Calculated properties

TiNb6C2N5 in Imm2 by DFT-PBEsol => volume 10 Å³ per atom
Hf1 O8 Ti1 Zr2 in #139 by DFT-PBEsol => volume 10 Å³ per atom
Ag1 Al1 Se3 Zn1 in #9 by DFT-PBEsol => volume 24 Å³ per atom
C$_{18}$H$_{10}$Cl$_2$O$_2$S$_2$ in #2 by rVV10 => volume 11 Å³ per atom [experiment: volume = 11.20 Å³/atom (130 K, diffraction)]
N1 Nb1 Ti3 in #221 by DFT-PBEsol => volume 14 Å³ per atom
Föppl-structure lithium peroxide, uniaxial strain ∥ [1-100]: -0.75% by DFT-HSE06 => volume 8 Å³ per atom [experiment: unstrained LiO (P63/mmc): volume = 8.37 Å³/atom (diffraction)]
W2Ru3Ni in Cm, +2.4% biaxial strain in the (100) plane by optPBE-vdW => volume 15 Å³ per atom
gallium bismuthide in #87 by PET-OMAD-S (machine-learned potential) => volume 25 Å³ per atom
Cr8Co in I4/mmm, +4.5% biaxial strain in the (001) plane by MEAM (force field) => volume 12 Å³ per atom
Al2 Cu12 Li1 Mg1 in #44, under biaxial strain of +0.8% in the (010) plane by DFT-PBEsol => volume 12 Å³ per atom
Ag3 Ti2 in #139 by DFT-PBEsol => volume 17 Å³ per atom
Cd3 Mg1 Se4 in #12 by DFT-PBEsol => volume 22 Å³ per atom
chalcopyrite cadmium germanium arsenide in #122, pressure: 1 GPa by MACE-MPA-0 (machine-learned potential) => volume 26 Å³ per atom
Co4 Fe1 Mn2 Ni5 in #25, under biaxial strain of -1.5% in the (001) plane by MEAM (force field) => volume 11 Å³ per atom
Cd2 P1 Sb3 Sn2 in #5 by DFT-r2SCAN => volume 32 Å³ per atom
C$_3$H$_3$N$_7$O$_3$ in #2 by rVV10 => volume 11 Å³ per atom [experiment: volume = 10.86 Å³/atom (150 K, diffraction)]